First-principles data

Formula & Symmetry & experiment & Functional & Remark & Bulk/shear modulus ratio & Longitudinal sound velocity vL [km s⁻¹] & Speed of sound (transverse waves) [km s⁻¹] & Mean sound speed [km s⁻¹] & Debye temp. [K] & κph,min [W/m·K] \\
\hline
Sc8Co2In & Imm2 & - & r2SCAN & metallic, and in good metals electrons carry most of the heat & 1.81 & 5.28 & 2.98 & 3.32 & 359 & 0.83 \\
CrMnP2 & Pmn21 & - & r2SCAN & metallic, and in good metals electrons carry most of the heat & 0.90 & 5.95 & 3.98 & 4.35 & 538 & 1.3 \\
Y5Sc4 & I4/mmm & - & r2SCAN & metallic, and in good metals electrons carry most of the heat & 1.77 & 4.42 & 2.51 & 2.79 & 268 & 0.55 \\
Mn2GeSe4 & I-4 & - & r2SCAN+rVV10 & - & 2.17 & 3.63 & 1.94 & 2.16 & 221 & 0.49 \\
La6Mg5Bi & Cmmm & - & r2SCAN & metallic, and in good metals electrons carry most of the heat & 1.90 & 3.54 & 1.97 & 2.20 & 207 & 0.42 \\
CeRh3B2 & P6/mmm & Debye temperature = 432 K (calorimetric, T^3 term of low-temperature specific heat) & r2SCAN & metallic, and in good metals electrons carry most of the heat & 2.08 & 6.08 & 3.29 & 3.67 & 462 & 1.3 \\
SrO2 & I4/mmm & - & r2SCAN & - & 1.77 & 5.65 & 3.20 & 3.56 & 441 & 1.2 \\
La2ZnVO6 & P21/c & - & r2SCAN+U & - & 2.36 & 6.17 & 3.21 & 3.60 & 465 & 1.3 \\
Sr2RhCu2 & Immm & - & r2SCAN & metallic, and in good metals electrons carry most of the heat & 2.34 & 3.76 & 1.96 & 2.20 & 233 & 0.54 \\
Na2SbB3O8 & P21/c & - & r2SCAN & - & 1.40 & 5.25 & 3.18 & 3.51 & 469 & 1.3 \\
Pd6SnBi & P4/mmm & - & r2SCAN & metallic, and in good metals electrons carry most of the heat & 3.24 & 4.20 & 1.96 & 2.21 & 258 & 0.69 \\
La3Pt4Al4 & Immm & - & r2SCAN & metallic, and in good metals electrons carry most of the heat & 3.01 & 4.08 & 1.96 & 2.20 & 240 & 0.59 \\
TlSnF7 & P21/c & - & r2SCAN & - & 1.57 & 3.94 & 2.31 & 2.57 & 317 & 0.82 \\
Ni5V(PO4)6 & R3 & - & r2SCAN+U & - & 2.18 & 7.03 & 3.75 & 4.19 & 549 & 1.6 \\
Y4InSn3 & Pmm2 & - & r2SCAN & metallic, and in good metals electrons carry most of the heat & 1.76 & 4.40 & 2.50 & 2.78 & 273 & 0.57 \\
NaCrGe2O6 pyroxene & - & - & r2SCAN+U & - & 1.79 & 6.16 & 3.49 & 3.88 & 512 & 1.4 \\